DFT results

1. Al2Ir2NiTi3Zn [Amm2, no. 38]: r2SCAN+SOC D(E) averaged from about 0.2 eV below to about 0.2 eV above E_F 0.472 states/eV per atom
2. AgAs2In3Se2 [P-4m2, no. 115]: PBEsol (remark: without LO-TO splitting) highest phonon wavenumber at q = 0 (without LO–TO splitting) 219 cm-1
3. GaIr2Sc3 [P4/mmm, no. 123]: HSE06 (remark: without LO-TO splitting) highest phonon wavenumber at q = 0 (without LO–TO splitting) 327 cm-1
4. MnNiO6Pd [P312, no. 149]: MS2 maximum atom-resolved spin moment 2.673 Bohr magnetons
5. ordered Sc0.5Al0.5N [Pmmn, no. 59], +3% uniaxial strain along [100], other dimensions held: AM05 calculated band gap 0.8 eV
6. InAl3AsSb3 [R3m]: optB88-vdW calculated band gap 0.0 eV
7. C [Fd-3m]: LDA calculated direct gap E_g,dir 5.630 eV; vs measured: smallest direct gap 7.3 eV (diamond, 298 K)
8. BaRh2Zn3 [P6/mmm, no. 191]: optB88-vdW D(E) averaged from about 0.2 eV below to about 0.2 eV above E_F 0.288 states/eV per atom
9. Al2CuRh [P4/mmm, no. 123]: GAM frequency of the lowest Γ-point optical mode (negative values denote imaginary frequencies) 146.7 cm-1
10. HgSiS [Pmn21]: PBEsol heat of formation -0.1 eV atom⁻¹
11. Ca6AlGa3As8 [P1]: HSE06 (remark: doubtful: it includes the strain energy of another functional's geometry) mixing energy relative to Ca3Al2As4 and Ca3Ga2As4 in the C2/c structure 0.020 meV atom⁻¹
12. ordered Hg0.8Zn0.2S0.8Se0.2 [R3m, no. 160]: MACE-MPA-0 (machine-learned potential) cell volume per atom 26 A^3/atom
13. Cl2F4InTl [C2/m, no. 12]: r2SCAN frequency of the lowest Γ-point optical mode (negative values denote imaginary frequencies) 61.93 cm-1, average high-frequency dielectric constant 3.131, orientationally averaged refractive index in the long-wavelength limit 1.770
14. Ba3Lu4O9 [R3, no. 146], +1.2% biaxial strain in the (10-10) plane: WC calculated band gap 3.3 eV; vs measured: unstrained Ba3Lu4O9 (R3): band gap 5.64 eV (powder, diffuse reflectance)
15. TiZrMoSi6 [P2]: PBEsol cell volume per atom 14 A^3/atom
16. LiNbO3-type ZnTiO3 [R3c], -3% uniaxial strain along [0001]: PBEsol+DMFT calculated band gap 3.9 eV; vs measured: unstrained ZnTiO3 (R-3): band gap 3.1 eV
17. Heusler Co2GeMn, -1.5% biaxial strain in the (001) plane: r2SCAN+rVV10 net spin moment 1.3 μB/atom; vs measured: unstrained Co2GeMn (Fm-3m): saturation moment per atom 1.27 μB (magnetisation measurement)
18. N4Sc5Y [C2/m, no. 12]: PET-OMat-S (machine-learned potential) heat of formation -1.5 eV atom⁻¹
19. AlC2MgMo4 [P-6m2, no. 187]: MACE-MPA-0 (machine-learned potential) C44 73.02 GPa, VRH Poisson's ratio 0.294, isotropic aggregate V_P 5.930 km s⁻¹, transverse elastic wave velocity in the polycrystal 3.202 km s⁻¹, θ_D^el 443.6 K
20. As3B7P2Sb2 [R3m, no. 160], +2.4% biaxial strain in the (11-20) plane: r2SCAN out-of-plane strain normal to (11-20) -0.588 %
21. ordered Ga0.25In0.75As0.5P0.25Sb0.25 [Cm, no. 8]: PET-OMat-S (machine-learned potential) frequency of the lowest Γ-point optical mode (negative values denote imaginary frequencies) 49.42 cm-1
22. BaF4Pb [P4/mmm, no. 123]: PBEsol frequency of the lowest Γ-point optical mode (negative values denote imaginary frequencies) 50.13 cm-1, average high-frequency dielectric constant 2.881, orientationally averaged refractive index in the long-wavelength limit 1.697, n_e − n_o -0.022
23. ordered In0.5Al0.5P0.5As0.5 [P3m1, no. 156]: PBEsol isotropic shear modulus μ (Hill approximation) 34.24 GPa, Young's modulus (Voigt–Reuss–Hill average) 88.19 GPa, C11 119.0 GPa, C12 49.83 GPa, C13 36.32 GPa
24. AgAu6Pd [Cmmm, no. 65], on the lattice of Au6LiAg: r2SCAN (remark: without LO-TO splitting) highest phonon wavenumber at q = 0 (without LO–TO splitting) 165 cm-1